Simulation summary

compound	symmetry	system	method	remark	result	experimental value
CsKGaInCl₆	R3, no. 146	-	r2SCAN meta-GGA	without LO-TO splitting	highest-frequency Γ mode without LO–TO splitting 267 cm⁻¹	-
HfSnPtSe₃S₃	P1, no. 1	-	BEEF-vdW	doubtful: the cell and its end members may not have kept one structure	mixing enthalpy with respect to P312 HfSnPtS₆ and P312 HfSnPtSe₆ -1.315 meV atom⁻¹	-
TaCuGa2	P4/mmm	-	HSE06 hybrid DFT	-	θ_D^el 381.6 K	-
Na₂InAlSe₄	I-4, no. 82	-	DFT (PBEsol)	without LO-TO splitting	highest-frequency Γ mode without LO–TO splitting 363 cm⁻¹	-
TiTeSe2S2	P-1	+2.4% biaxial strain in the (100) plane	HSE03	-	calculated band-gap energy 0.55 eV	-
ZrNiCuAl	F-43m, no. 216	-	EAM (force field)	-	lowest optical-branch frequency at the BZ center (negative for an imaginary mode) 161.5 cm⁻¹	-
Pd₂Ga₃	P-3m1, no. 164	-	rVV10	-	E_f -0.47 eV/atom	-
YOs₂Si₂	I4/mmm, no. 139	-	DFT (PBEsol)	-	unit cell dimension a 4.130 Å; c 9.638 Å; mass per unit volume 10.62 g/cm³; nearest-neighbor distance averaged over all atoms 2.539 Å; average distance from Y to its 16 nearest neighbors 3.170 Å	a = 4.135 Å (diffraction)
RbLiMgTe₂	I-4m2, no. 119	-	r2SCAN meta-GGA	-	unit cell dimension a 4.590 Å; c 15.33 Å; mass per unit volume 3.824 g/cm³; nearest-neighbor distance averaged over all atoms 3.033 Å	-
BaSrSeTe	R3m, no. 160	-	WC	-	hole effective mass m_h* harmonically averaged over directions 0.391 m_e; modulus of rigidity (Hill average) 22.76 GPa; polycrystalline Young's modulus (Hill) 57.23 GPa; single-crystal elastic constant C11 67.66 GPa; single-crystal elastic constant C12 20.98 GPa	-
Sr2LuWO6	C2/m	+2.25% shear strain between [100] and [010]	MS1	-	density of states within about 0.2 eV of the Fermi energy 0.348 states/eV per atom	-
Ba2NiAuAs2	P-6m2	-	DFT (PBEsol)	doubtful: two programs disagree under PBEsol	ρ × λ parallel to the c axis 424.3 10⁻¹⁶ Ω m²	-
silicon disulfide (SiS₂)	Pnnm, no. 58	-	r2SCAN meta-GGA	-	volume 17.1 Å³/atom	SiS2 (I-42d): volume 21.34 Å³/atom (diffraction)
CoPtH6	R-3	-	r2SCAN meta-GGA	without LO-TO splitting	highest-frequency Γ mode without LO–TO splitting 2055 cm⁻¹	-
calcite-type zinc carbonate	-	under 3 GPa pressure	DFT (PBEsol)	without LO-TO splitting	highest-frequency Γ mode without LO–TO splitting 1416 cm⁻¹	ZnCO3 (R-3c) at ambient pressure: highest zone-centre phonon 1408 cm⁻¹ (powder, Raman)
CaSiP₂O₈	C2/m, no. 12	-	r2SCAN+D3(BJ)-ATM	doubtful	hole effective mass m_h* harmonically averaged over directions 1.746 m_e	-
CuAg₇Ge	Imm2, no. 44	-	r2SCAN meta-GGA	-	mass per unit volume 9.860 g/cm³; nearest-neighbor distance averaged over all atoms 2.803 Å; unit cell dimension a 4.052 Å; unit-cell parameter b 8.628 Å; c 8.587 Å; average distance from Cu to its 12 nearest neighbors 2.832 Å	-
LaAg₂InO₄	P-3m1, no. 164	-	DFT (PBEsol)	doubtful	hole effective mass m_h* harmonically averaged over directions 2.974 m_e	-
CuBC4N4	P-43m	-4.5% uniaxial strain along [001], other dimensions held	DFT (PBEsol)	-	E(ε) − E(0) 7.916 meV atom⁻¹; uniaxial stress σ (positive in tension) -3.700 GPa	-
HgCd₃Se₃Te	P3m1, no. 156	-	HSE06 hybrid DFT	-	E_f -0.62 eV/atom	-
Nb₃MoRu₂	Cmmm, no. 65	-	r2SCAN+SOC	-	volume 16.0 Å³/atom	-
potassium cyanide (KCN)	Pnma, no. 62	-	HSE06 hybrid DFT	without LO-TO splitting	highest-frequency Γ mode without LO–TO splitting 2178 cm⁻¹	-
LaPdZnGe₂	I-4m2, no. 119	(110) plane strained biaxially by -1%	r2SCAN meta-GGA	-	unit cell dimension a 4.265 Å; c 10.52 Å; mass per unit volume 7.912 g/cm³; nearest-neighbor distance averaged over all atoms 2.664 Å; smallest first-neighbour distance of lanthanum 3.238 Å; maximum first-shell bond length around lanthanum 3.386 Å	-
palladium selenite (PdSeO₃)	P2₁/m, no. 11	(001) plane strained biaxially by -2.4%	r2SCAN+rVV10	-	calculated smallest direct gap 1.524 eV	-
silicon carbide (SiC)	P3m1, no. 156	-1.5% uniaxial strain parallel to [11-20]	HSE06 hybrid DFT	without LO-TO splitting	highest-frequency Γ mode without LO–TO splitting 965 cm⁻¹	unstrained SiC (3C (zinc blende), F-43m): highest zone-centre phonon 797.5 cm⁻¹ (292 K, FTIR reflectance)
MoWSe₆	C2/m, no. 12	-	HSE06 hybrid DFT	-	E_f -0.18 eV/atom	-
BaCd₂PtSi	I4mm, no. 107	-	optB86b-vdW	-	volume 23.6 Å³/atom	-
Mo2SSe2Te	P3m1	on the lattice of Sn2SSe2Te	HSE06 hybrid DFT	-	calculated band-gap energy 0.00 eV	-
InGa₂AlSb₃As	P1, no. 1	-	HISS	-	electron band mass 0.14 m_e	-
CaMgTl₂	Fm-3m, no. 225	-	r2SCAN meta-GGA	-	volume 26.0 Å³/atom	-
Pb5SeTe4	C2/m	-	r2SCAN meta-GGA	-	volume 33.7 Å³/atom	-
NaBa₄B₃N₆	Im-3m, no. 229	-	r2SCAN meta-GGA	-	calculated smallest direct gap 2.983 eV	-